crystal & space group & system & theory & remark & result & expt. \\
\hline
CaMgZn2Al & I-4m2 & -1.5% biaxial strain in the (001) plane & DFT-HSE06 & - & lowest Γ-point phonon frequency excluding acoustic modes (imaginary reported as negative) 108.0 cm^-1 & - \\
Co4Pt & Immm & - & DFT-PBEsol & - & density of states within about 0.2 eV of the Fermi energy 1.073 states/eV per atom; spin polarisation near the Fermi level -67.14 %; G_VRH 113.4 GPa; Hill Young's modulus EH 294.7 GPa; largest on-site spin moment 1.736 Bohr magnetons; VRH Poisson's ratio 0.299 & - \\
HgMn3S2Te2 & R3m & - & DFT (LDA) & not the ground state & formation energy from the elements -0.15 eV per atom & - \\
SnCu₄Ni & #216 & on the lattice of AuCu4Sn & AM05+SOC & - & density of states within about 0.2 eV of the Fermi energy 0.611 states/eV per atom & - \\
HfLiNO & #59 & - & SevenNet-l3i5+D3(BJ) (machine-learned potential) & doubtful: the cell is unstable against strain in DFT & bulk modulus 132 GPa & - \\
Fe₂Sr₂OS₂Cl₂ & #139 & - & DFT-r2SCAN & - & atomic volume 19.4 A^3/atom & - \\
ZnRuTi₂ & #123 & +2% uniaxial strain along [001], other dimensions held & DFT-r2SCAN & - & density of states within about 0.2 eV of the Fermi energy 0.412 states/eV per atom; ⟨vF⟩ 3.191 10⁵ m/s; strain-induced change in total energy 3.752 meV per atom; uniaxial normal stress (compression negative) 3.856 GPa & - \\
MgLa2Y & P4mm & - & DFT (LDA) & - & density of states within about 0.2 eV of the Fermi energy 1.208 states/eV per atom; ⟨vF⟩ 2.905 10⁵ m/s & - \\
BaMgOS & P63mc & - & PBEsol+D3(BJ) & - & atomic volume 21.7 A^3/atom & - \\
Ga₂CuAuO₄ & #187 & - & LDA (VWN) & doubtful: the gap is so narrow that the bands may be inverted & effective mass of electrons 0.44 m0 & - \\
Cu₂V₂C & #166 & on the lattice of V2Pd2C & DFT-PBEsol & - & ρph(300 K) in the ab plane 48.13 micro-ohm cm; phonon-limited electrical resistivity ρc at 300 K 61.54 micro-ohm cm; e-ph coupling constant 0.616; mean free path of electrons at 300 K 2.243 nm & - \\
Cu₂YMg & #194 & - & DFT-r2SCAN & - & ρ(300 K) 25.7 micro-ohm cm & - \\
tantalum tetratelluride & #124 & +1.6% uniaxial strain along [001] & DFT-PBEsol & - & strain-induced change in total energy 2.207 meV per atom; uniaxial normal stress (compression negative) 1.519 GPa & - \\
BeZn2SeTe2 & P3m1 & - & PET-OMat-S+D3(BJ) (machine-learned potential) & - & G_VRH 28.96 GPa; Hill Young's modulus EH 74.23 GPa; elastic tensor component C11 100.4 GPa; elastic tensor component C12 35.02 GPa; elastic tensor component C13 30.06 GPa; elastic tensor component C33 118.9 GPa & - \\
MoPt2Cu & P4/mmm & - & DFT-r2SCAN & - & density of states within about 0.2 eV of the Fermi energy 0.507 states/eV per atom; ⟨vF⟩ 5.627 10⁵ m/s & - \\
iridium & #139 & - & rev-vdW-DF2 & - & atomic volume 14.8 A^3/atom & Ir (Fm-3m): volume = 14.15 Å³/atom (diffraction) \\